Simulation summary

compound, space group, system, method, remark, result, measured
USbTe, No. 129, "(1 0 0) face, 8.5 Å film", HSE03, -, computed band gap 0.00 eV, "bulk USbTe (P4/nmm): band gap 0 eV (a metal, no gap)"
MnCoGa, I4mm, "(100) surface, 7.4 Å film", HSE06, -, workfunction 3.67 eV, -
La₄PSe₂S, No. 139, -, HSE06, -, bulk modulus K 78 GPa, -
Li₄Ba₃Bi₄ intermetallic, No. 12, "neutral vacant bismuth site (6-fold site), 33-atom cell", PBEsol, -, DOS near EF (about ±0.4 eV) 0.169 states/eV per atom, -
Ni3Sn-type Ti₃In, -, "cobalt atom occupying a titanium lattice site, 1 in 18", rVV10, -, DOS near EF (about ±0.4 eV) 1.258 states/eV per atom; degree of spin polarisation around EF 0.31 %; total spin magnetic moment of the cell 2.171 μB; largest local magnetic moment (spin contribution) 1.279 μB, -
Ti₅Al₂C₃ MAX phase, -, -, rev-vdW-DF2, -, DOS near EF (about ±0.4 eV) 0.359 states/eV per atom, -
ordered Fe₃Ga₂Si₂.₅Ge₁.₅, No. 38, -, PBEsol, -, volume 12.7 Å³ per atom, -
ScSH, No. 187, "(112̄0) face, 5.2 Å film", HSE06, -, film thickness (nucleus to nucleus) 3.795 Å; minimum atomic pair distance r_min 1.859 Å, -
rock-salt NbC, Fm-3m, "Si substituting for Nb, 1 in 16", vdW-DF3-opt2, doubtful: it includes the strain energy of another functional's geometry, ΔE_sub 3.59 eV, -
Sc4CSn2, I4/mmm, -, r2SCAN, -, unit-cell parameter a 4.451 Å; length of lattice vector c 14.95 Å, -
TaHg₃ intermetallic, No. 221, "lead atom occupying a mercury lattice site, 16.7% Pb", r2SCAN, -, DOS near EF (about ±0.4 eV) 0.454 states/eV per atom, -
lead cadmium selenide PbCd₂Se₃, No. 15, "neutral vacant cadmium site (site 1 of 2), 36-atom cell, from the pure elements", PBEsol, -, defect formation energy 1.64 eV, -
EuCa2Sn4, Immm, -, HSE06, -, DOS near EF (about ±0.4 eV) 0.376 states/eV per atom; degree of spin polarisation around EF 7.62 %; largest local magnetic moment (spin contribution) 7.032 μB, -
In₄HgSeTe₂, No. 10, -, HSE06, -, DOS near EF (about ±0.4 eV) 0.318 states/eV per atom, -
BaAg2Ge2, I4/mmm, "(100) surface, 9.1 Å film", LDA, -, workfunction 3.92 eV, -
Al₃Sb₂As, No. 63, -, LDA, -, DOS near EF (about ±0.4 eV) 0.334 states/eV per atom, -
niobium telluride Nb₅Te₄, No. 87, "boron atom occupying a tellurium lattice site, 1 in 12", PBEsol, -, ΔE_sub 1.20 eV, -
lanthanum platinum palladium phosphide La₂PtPdP₂, No. 38, -, HSE06, -, computed band gap 0.00 eV, -
Ca₃Pt₂Ga₉ intermetallic, No. 12, "neutral vacant gallium site (5-fold site), 28-atom cell", HSE06, -, DOS near EF (about ±0.4 eV) 0.281 states/eV per atom, -
calcium lanthanum bismuth oxide Ca₂LaBiO₆, No. 148, "(112̄0) face, 6.0 Å film", SOGGA, -, computed minimum direct band gap 1.648 eV, -
manganese cobalt germanide Mn₂CoGe, No. 123, -, PBEsol+DMFT, -, long-time d-shell moment in the paramagnet (maximum over sites) 2.359 μB; largest unscreened (instantaneous) d-shell local moment 2.857 μB, -
ordered Pb₂Sn₀.₅Ge₀.₅Br₆, No. 12, -, r²SCAN+rVV10, -, avg. distance from Sn to its 6 NNs 3.007 Å; avg. distance from Ge to its 6 NNs 2.857 Å, -
ThPtIn, P-62m, "(10-10) surface, 19.5 Å film", HSE03, -, computed band gap 0.00 eV, -
Au₄Cu₅Zn intermetallic, No. 12, "(0 1 0) face, 5.8 Å film", PET-OMAD-S (machine-learned potential), -, surface formation energy 1.45 J m-2, -